CuS2Sc (C2/m) by hybrid DFT (HSE06) -> computed least direct gap 1.97 eV, computed band gap with spin-orbit coupling 1.74 eV [expt.: CuS2Sc (P3m1): smallest direct gap = 2.3 eV (optical absorption), band gap = 2.05 eV (powder, diffuse reflection spectroscopy)]
Cu2CmO4 (I41/a) by hybrid DFT (HSE06) -> computed least direct gap 1.81 eV, computed band gap with spin-orbit coupling 1.72 eV